First-principles data

NbMoSSe3 (space group P3m1) | HSE06+D3(BJ) | enthalpy of formation -0.9 eV/atom
HfScZr3 (space group Cm, No. 8), biaxially strained by +2.4% in the (001) plane, cell otherwise fixed | PET-OMat-S (machine-learned potential) | strain energy 14.10 meV atom⁻¹ | average in-plane stress (tensile positive) 3.925 GPa
I4NaRb2Tl (space group P2/m, No. 10) | SevenNet-0+D3(BJ) (machine-learned potential) | lowest zone-centre optic mode frequency (negative when imaginary) 22.26 cm-1
Fe2CoNiPd4P4 (space group I-42m) | DFT (r2SCAN) | enthalpy of formation -0.5 eV/atom
CaAuC2 (space group Amm2) | DFT-PBEsol | DOS near E_F (about ±0.2 eV) 0.255 states/eV per atom | mean Fermi velocity ⟨v_F⟩ 5.070 10⁵ m/s | shear modulus (VRH average) 48.06 GPa | Hill-averaged Young's modulus 123.1 GPa | polarization-averaged intraband plasma energy 3.675 eV | ρ_0λ averaged over transport directions 20.47 10⁻¹⁶ Ω m²
GeLaPtY (space group Amm2, No. 38) | DFT-PBEsol | ρ(300 K) 48 uOhm cm
ordered Cd0.2Mg0.2Zn0.6S0.2Te0.8 (space group Cm, No. 8) | DFT (LDA) | average electron effective mass 0.09 m_e
WRh3 (space group P63/mmc) | TM | volume 14 A^3/atom [experiment: volume = 14.00 Å³/atom (diffraction)]
Cl6InSeTl (space group I-4, No. 82) | PET-MAD-S 1.6 (machine-learned potential) | enthalpy of formation -0.8 eV/atom
SrLa2S2F4 (space group I4/mmm), -1% biaxial strain in the (001) plane | hybrid DFT (HSE06) | lowest zone-centre optic mode frequency (negative when imaginary) 73.52 cm-1
ordered In0.75Al0.25As0.5Sb0.25P0.25 (space group Cm, No. 8) | mBEEF | hole conductivity effective mass (directional harmonic mean) 0.125 m_e | mixing enthalpy with respect to Cmm2 In3AlAs2Sb2 and Cmm2 In3AlAs2P2 17.68 meV atom⁻¹
Al3HfMnTiZr (space group P3m1, No. 156) | LDA+SOC (remark: doubtful: it includes the strain energy of another functional's geometry) | mixing enthalpy with respect to P6mm Hf2TiMnAl3 and P6mm Zr2TiMnAl3 0.530 meV atom⁻¹